First-principles data

rVV10 run on NbMoTe4 in Cm finished: volume per atom = 27.1 Å3/atom
rSCAN run on TiFeSb in F-43m (remark: doubtful) finished: volume per atom = 17.9 Å3/atom
DFT-r2SCAN run on PbSc2TiO6 in No. 155, P = 9 GPa finished: calculated bandgap = 1.56 eV
DFT (LDA) run on 2H-MoTe2 in P63/mmc, at 1.5 GPa finished: electron effective mass = 0.42 mₑ
WC run on Pt4SiGe3 in Pm, +3% biaxial strain in the (100) plane finished: density of electronic states g(E) within roughly 0.2 eV on either side of the Fermi level = 0.345 states/eV per atom
revTPSS run on Na4FeO3 in No. 9, ε_[001] = +2%, uniaxial finished: largest on-site spin moment = 3.362 μB
DFT-PBEsol run on WRu3O8 in No. 47, -0.5% (001) biaxial strain finished: density of electronic states g(E) within roughly 0.4 eV on either side of the Fermi level = 0.731 states/eV per atom, strain-induced change in total energy = 1.291 meV atom⁻¹, average in-plane stress (tensile positive) = -3.316 GPa
DFT-PBE run on NbW2Mo2 in No. 8, +3.6% (001) biaxial strain finished: volume per atom = 17.0 Å3/atom
DFT-PBEsol run on TaSb in No. 194 finished: density of electronic states g(E) within roughly 0.2 eV on either side of the Fermi level = 1.423 states/eV per atom
SCAN run on cubic rhenium trioxide in No. 221 (remark: doubtful) finished: density of electronic states g(E) within roughly 0.2 eV on either side of the Fermi level = 0.212 states/eV per atom
DFT (LDA) run on PdPtSTe in No. 25 (remark: doubtful) finished: density of electronic states g(E) within roughly 0.2 eV on either side of the Fermi level = 0.165 states/eV per atom
SCAN run on cubic cesium tin tribromide finished: electron effective mass = 0.13 mₑ
DFT-PBEsol run on Ba2SnTiO6 in No. 225 (remark: without LO-TO splitting) finished: highest-frequency Γ mode without LO–TO splitting = 739 1/cm
MS2 run on wurtzite silicon carbide (remark: without LO-TO splitting) finished: highest-frequency Γ mode without LO–TO splitting = 845 1/cm; vs observed: SiC (3-layer polytype, F-43m): highest zone-centre phonon 795 cm⁻¹ (Raman)
DFT (LDA) run on Sn6C5Ge in No. 156 (remark: doubtful) finished: density of electronic states g(E) within roughly 0.4 eV on either side of the Fermi level = 0.198 states/eV per atom
DFT-PBEsol run on WNbAl10 in P312, -2% uniaxial strain along [0001] finished: volume per atom = 15.4 Å3/atom
DFT-PBEsol run on PbPd2O3 in No. 65 finished: volume per atom = 14.6 Å3/atom
DFT-PBEsol run on Zn4SSeTe2 in No. 6 finished: electron effective mass = 0.10 mₑ
Stillinger-Weber (force field) run on HgCd2Zn2S5 in No. 160, +3% (0001) biaxial strain finished: volume per atom = 23.6 Å3/atom
DFT-r2SCAN run on wurtzite SiGe in No. 186 finished: Voigt–Reuss–Hill shear modulus = 63.92 GPa, Hill-averaged Young's modulus = 152.9 GPa, C11 = 179.0 GPa, C12 = 42.64 GPa, C13 = 25.95 GPa
MACE-MPA-0 (machine-learned potential) run on CdZnGeO4 in No. 74 finished: E_f = -1.52 eV atom⁻¹
DFT-PBE run on Ga4P2AsSb in Pmm2 finished: E_f = -0.30 eV atom⁻¹
DFT-PBEsol run on MnPTe3, isolated sheet finished: net magnetization = 0.34 μ_B/atom
HSE06@PBE run on LiF in Fm-3m, +1.6% uniaxial strain along [001], other dimensions held finished: calculated bandgap = 11.29 eV; vs observed: unstrained LiF (Fm-3m): band gap 13.6 eV (direct)